DFT results

Within DFT-r2SCAN, tetragonal Pa2Rh6B (P4/mmm, tetragonal) is found to have a mean atomic volume of 15.5 Å3/atom.
Within DFT-r2SCAN, hexagonal LuNiGa (P-62m, hexagonal) is found to have a bulk modulus of 112 GPa.
monoclinic Sn3Se2Br2 (C2/m, monoclinic) was studied in DD-RSH-CAM with spin-orbit coupling, where its theoretical Eg equals 1.03 eV.
Within the RPA on formation and cohesion (on PBEsol's orbitals), cubic perovskite strontium zirconate is found to have an E_coh (RPA) of 6.42 eV/atom.
Within DFT-r2SCAN, Ti3Sb (Pm-3m) is found to have a mean atomic volume of 17.9 Å3/atom. When Ti3Sb (Pm-3n) is measured, the volume is 17.76 Å³/atom (diffraction).
tetragonal Fe2Ru6AlSi3 (P4/mmm, tetragonal) was studied in DFT-r2SCAN, where its E_form equals -0.51 eV/atom.
Within r2SCAN with independent particles and r2SCAN's gap, at 589 nm, tetragonal lanthanum chromate(V) (LaCrO4) (I41/amd, tetragonal) (gap: own, wavelength: 589, thickness: 500) is found to have a refractive index n (λ = 589 nm) of 2.53 and a birefringence value (Δn) at λ = 589 nm of 0.110.
hexagonal lithium monoboride (LiB) (P63/mmc, hexagonal) was studied in r2SCAN+rVV10, where its modulus of rigidity equals 44 GPa and its elastic modulus equals 110 GPa.
monoclinic Mn3F8 (C2, monoclinic) was studied in r2SCAN+U, where its theoretical smallest direct gap equals 1.67 eV.
hexagonal LiCeSn (P63mc, hexagonal) was studied in DFT-r2SCAN, where its maximum on-site magnetic moment equals 1.07 Bohr magnetons, its magnetisation μ0M equals 0.00 T, its magnitude of the spin polarization at the Fermi level equals 0.0 % and its min(E_non-FM) − EFM equals -25 meV per magnetic atom.
monoclinic Mg3TeSeS (Cc, monoclinic) was studied in DFT-HSE06, where its theoretical Eg equals 3.60 eV.
orthorhombic RbIrTaO6 (Imm2, orthorhombic) was studied in r2SCAN+rVV10, where its net magnetization equals 0.00 μB per atom.
Within DFT-HSE06, orthorhombic Rb2SnAs2 (Ibam, orthorhombic) is found to have a theoretical Eg of 1.47 eV.
Within r2SCAN+rVV10, trigonal MgCdS2 (P3m1, trigonal) is found to have a crystal density of 3.51 g cm⁻³, an energy relative to competing phases of 30 meV atom⁻¹ and an E_coh of 3.54 eV/atom.
cubic LaAg3O4 (Pm-3n, cubic) was studied in DFT-r2SCAN, where its mean atomic volume equals 14.3 Å3/atom.
rock-salt lithium fluoride was studied in G0W0 with the Bethe-Salpeter equation (from r2SCAN), where its theoretical optical band gap (G0W0-BSE) equals 12.71 eV, its lowest G₀W₀-BSE excitation energy at Q = 0 equals 12.71 eV and its theoretical binding energy of the exciton associated with the optical gap equals 2.12 eV. In the lab, it shows a band gap of 14.2 eV.
Within DFT-HSE06, tetragonal SrCu2ZnO4 (P4/mmm, tetragonal) is found to have a net magnetization of 0.00 μB per atom.
Within vdW-DF-cx, matlockite-type bismuth oxyiodide is found to have an E_form of -1.04 eV/atom.
rhombohedral Sr8Mn2As2O7 (R-3m, rhombohedral) was studied in DFT-r2SCAN, where its E_form equals -2.34 eV/atom.
Within DFT-r2SCAN, Ti2FeIr (Fm-3m) is found to have an E_form of -0.67 eV/atom.
Within DFT-r2SCAN, orthorhombic EuPtAlSn (Cmc21, orthorhombic) is found to have a crystal density of 9.22 g cm⁻³, an energy relative to competing phases of 88 meV atom⁻¹, an E_coh of 4.56 eV/atom and a D(EF) of 0.50 per eV per atom.
LiNiO2 (C2) was studied in DFT-r2SCAN (remark: the magnetic order is undecided), where its net magnetization equals 0.00 μB per atom.
Within r2SCAN+U, CoB2O3F2 (Cm) is found to have an E_form of -2.52 eV/atom.
Within r2SCAN+rVV10, La12Ni3CdZn3 (R3) (no spin) is found to have a mean atomic volume of 28.8 Å3/atom.
Within DFT-r2SCAN, tetragonal SnIF (P4/nmm, tetragonal) is found to have an E_form of -1.40 eV/atom.
Within DFT-r2SCAN, cubic Ni20Be3B6 (Fm-3m, cubic) is found to have a theoretical Eg of 0.00 eV.
Within DFT-r2SCAN, TiMnSi (P-62m) is found to have a mean atomic volume of 14.3 Å3/atom.
Within DFT-PBE, MgZrCo4 (F-43m) is found to have a maximum on-site magnetic moment of 1.07 Bohr magnetons, a magnetisation μ0M of 0.53 T, a magnitude of the spin polarization at the Fermi level of 55 % and a min(E_non-FM) − EFM of 21 meV per magnetic atom.
Within r2SCAN+rVV10, monoclinic Si2O3(OH)2·2H2O (Cc, monoclinic) is found to have an E_form of -1.83 eV/atom. In experiments on H6Si2O7 (phase not stated), the formation enthalpy is -611.2 kcal/mol, or -1.767 eV/atom (298 K).
β-YbAlB4 was studied in DFT-r2SCAN, where its crystal density equals 6.80 g cm⁻³, its energy relative to competing phases equals -16 meV atom⁻¹, its E_coh equals 5.57 eV/atom and its D(EF) equals 0.31 per eV per atom.
Within DFT-r2SCAN, monoclinic NbTeSCl2 (Cm, monoclinic) is found to have a layer exfoliation energy of 3.4 meV Å⁻².
monoclinic W2Mo3S10 (Cm, monoclinic) was studied in DFT-HSE06, where its theoretical Eg equals 1.48 eV. In experiments on Mo0.6W0.4S2 (alloy, P63/mmc), the optical gap is 1.83 eV (film, 5.2 nm, A exciton peak in optical transmission).